rhombohedral Hf2SnC (space group R3m) was studied in DFT (PBEsol), where its enthalpy of formation equals -0.83 eV per atom. orthorhombic NaKAuP (space group Ama2) was studied in DFT-LDA, where its direction-averaged hole mass mh (harmonic mean) equals 0.662 m₀. orthorhombic Sc6Ir3Ni2Pd (space group Cmmm) was studied in r2SCAN meta-GGA, where its enthalpy of formation equals -0.88 eV per atom. Within DFT (PBEsol), cubic CrMn2Ru (space group Fm-3m) (remark: doubtful) is found to have a volume of 12.4 Å³ per atom. Within BEEF-vdW, cubic ScIrRhGa (space group F-43m) (at the lattice parameters of ScIrCoGa) is found to have a density of electronic states g(E) within roughly 0.2 eV on either side of the Fermi level of 0.152 states/eV per atom and a mean carrier speed at the Fermi energy of 4.781 10⁵ m/s. monoclinic TaWRu4Pt2 (space group C2/m) was studied in MS-PBEl, where its density of electronic states g(E) within roughly 0.2 eV on either side of the Fermi level equals 0.634 states/eV per atom. Within r2SCAN meta-GGA, monoclinic BaPAs (space group P21/m) is found to have an enthalpy of formation of -0.90 eV per atom. tetragonal Li2CdI4 (space group P-42m) was studied in mTASK, where its calculated energy gap equals 4.36 eV. monoclinic NaY2AgSe4 (space group P2/m) was studied in PET-OMAD-S+D3(BJ) (machine-learned potential), where its lowest zone-center optical phonon frequency (negative if imaginary) equals 11.55 cm^-1. rhombohedral YAlCO (space group R-3m) was studied in optB86b-vdW, where its volume equals 13.3 Å³ per atom. triclinic SOF2 (space group P1) was studied in PET-OMat-S+D3(BJ) (machine-learned potential) (remark: without LO-TO splitting), where its highest optical phonon frequency at Γ equals 1236 cm^-1. tetragonal CaSnS2 (space group P4/mmm) was studied in PET-OMat-S (machine-learned potential), where its bulk modulus B0 equals 55 GPa. Within mTASK, tetragonal Ba2GeO4 (space group I4/mmm) is found to have a calculated lowest direct band-gap energy E_dir of 4.644 eV. When GeS2 (I-42d) is measured, the volume is 22.88 Å³/atom (diffraction). trigonal GeS2 (space group P3121) was studied in B1WC, where its volume equals 22.3 Å³ per atom. Within DFT (PBEsol), Mg3Cd2O5 (space group Immm) is found to have a calculated lowest direct band-gap energy E_dir of 1.825 eV. Within DFT-LDA, hexagonal Mg4IrRhGe2 (space group P-6m2) is found to have a calculated energy gap of 0.00 eV. hexagonal YZn3Al2 (space group P6/mmm) was studied in HSE06 hybrid DFT, where its elastic stiffness constant C33 equals 160.8 GPa, its elastic stiffness constant C44 equals 30.92 GPa, its isotropic Poisson ratio (VRH) equals 0.280, its polycrystalline P-wave velocity equals 4.760 km/s, its transverse sound velocity vt of the polycrystalline aggregate equals 2.631 km/s and its Debye temperature from elastic constants equals 333.6 K. orthorhombic Mo2GeSi3 (space group Amm2) was studied in MS1, where its volume equals 13.7 Å³ per atom. Experimentally, Sb2Se2Te (R3m) has a volume of 28.79 Å³/atom (diffraction). Within rVV10, Sb2Se2Te (space group R-3m) is found to have a volume of 30.0 Å³ per atom. Within PET-OMAD-S (machine-learned potential), WMoRu3Ag3 (space group Amm2) (remark: without LO-TO splitting) is found to have a highest optical phonon frequency at Γ of 232 cm^-1. tetragonal Ba3Lu2O7 (space group I4/mmm) was studied in SG4, where its volume equals 16.5 Å³ per atom. Within HSE06 hybrid DFT, cubic AgAlSn (space group F-43m) (at the lattice parameters of PtAlSn) is found to have a calculated energy gap of 0.00 eV. fcc Ru was studied in EAM (force field), where its energy relative to hcp equals 152.2 meV/atom. monoclinic Cd3ZnHgSe3Te2 (space group Cm) was studied in DFT (PBEsol), where its enthalpy of formation equals -0.43 eV per atom.